How well do first-principles methods describe rock-salt CsCl?

Melting point: calculated: DFT (r2SCAN) 791.1 K | experiment: 915 K (NaCl type); 918 K (NaCl type); 646 °C, or 919 K (β, NaCl type); 918.1 K (value from Alkali Halides)